Calculated properties

Compound, Space group, Functional, Remark, Magnetic moment [μB per atom], measured
D022 VAl3, I4/mmm, optB88-vdW, -, 0.00, -
infinite-layer LaNiO₂, -, vdW-DF2, in its own antiferromagnetic order, 0.00, -
TmNi₂B₂C, I4/mmm, optB86b-vdW, 4f moments left out, 0.00, -
La₄Cu₆MnS₁₀, P1̄, LDA, in its own antiferromagnetic order, 0.00, -
CdCr₂S₄ thiospinel, -, rev-vdW-DF2, -, 0.86, "saturation moment per atom = 0.8286 μB (single crystal, 4.5 K, SQUID magnetometry at 1 T)"
LuRh₂ Laves phase, -, HSE06+D3, -, 0.00, -
half-Heusler MnPtSn, F-43m, vdW-DF3-opt2, -, 1.20, saturation moment per atom = 1.17 μB (C1b)
spinel ZnCr2S4, Fd-3m, HSE06+D3, D3 may have made this false, 0.86, "saturation moment per atom = 0.8571 μB (single crystal, in a saturating field, 1.5 K, pulsed-field magnetisation)"